Simulation summary

Compound	Symmetry	Case	observed	Method	Remark	Formation energy [eV/atom]
Hf₂CTe	#194	-	-	LDA	-	-0.96
Sc4SiSe3	Cmmm	-	-	HSE06	-	-1.60
Zr₄SnS₁₀	#12	-	-	BEEF-vdW	doubtful: it includes the strain energy of another functional's geometry	-1.36
BaZn2	C2/c	-	-	PBEsol	-	-0.18
Ba₃SeO₆	#148	-	-	AM05	doubtful: it includes the strain energy of another functional's geometry	-2.02
CsMg₂Cd₂As₃	#115	-	-	r²SCAN	-	-0.61
Cu₃AsSe₄	#7	-	Cu3AsSe4 (I-42m): formation enthalpy = -146.3 kJ/mol (powder, 298 K, EMF)	PBEsol	-	-0.09
LiNiI₄	#10	-	-	rev-vdW-DF2	-	-0.74
Rb₂PbTe₂	#72	-	-	AM05	doubtful: it includes the strain energy of another functional's geometry	-0.80
Y₂Sc₂BiS₃	#65	-	-	PBEsol	-	-1.70
Mg6ZnAl	P4/mmm	-	-	r²SCAN	-	0.00
Cd₂OSe	#129	-	-	LAK	doubtful: it includes the strain energy of another functional's geometry	-0.96
Ge₂SnS₂Te	#156	-	-	HSE06	doubtful: it includes the strain energy of another functional's geometry	-0.14
GaInPAs	Pmm2	-	-	PET-OMat-S (machine-learned potential)	-	-0.28
SrCd₄Ge₃	#123	-	-	MACE-MPA-0 (machine-learned potential)	-	-0.17
C₆H₂Cl₄	#14	-	-	mBEEF	doubtful: it includes the strain energy of another functional's geometry	-0.15
Ca₂NF (calcium nitride fluoride)	#227	-	-	HSE06	doubtful: it includes the strain energy of another functional's geometry	-2.09
PtV₂S₆	#12	-	-	LDA	doubtful: it includes the strain energy of another functional's geometry	-0.84
MgSc3C	Cmmm	-	-	MACE-MPA-0 (machine-learned potential)	-	-0.33
SnPb₂STe₂	#12	-	-	MS0	doubtful: it includes the strain energy of another functional's geometry	-0.33
CaCu₂Zn₃O₆	#157	-	-	BLYP	doubtful: it includes the strain energy of another functional's geometry	-1.47
NaMnAsO₄	#82	-	-	PBEsol	-	-1.49
MgBi₂O₆	#136	-	-	SCAN	doubtful: it includes the strain energy of another functional's geometry	-1.35
Sr₂TiBiO₆	#148	-	-	HSE06	doubtful: it includes the strain energy of another functional's geometry	-2.47
VNi₇	#187	-	-	SevenNet-l3i5 (machine-learned potential)	-	-0.15
SnInSbTe₄	-	atomically thin sheet	-	r²SCAN	-	-0.24
CsNa₂P	#59	-	-	r²SCAN	-	-0.41
MoRuIrO₆	#164	P-3m1 order with 33% unlike pairs	-	LDA	not the ground state; doubtful: it includes the strain energy of another functional's geometry	-1.43
Fr₂KInCl₆	#225	-	-	SCAN	-	-1.96
Si₂S₃Se	#2	P-1 order with 0% unlike pairs	-	PET-OMat-S (machine-learned potential)	doubtful: it includes the strain energy of another functional's geometry	-0.62
InGaAl₂N₃P	#44	-	-	r²SCAN	-	-0.66
Zr₂TiTaS₈	#164	-	-	rev-vdW-DF2	-	-1.48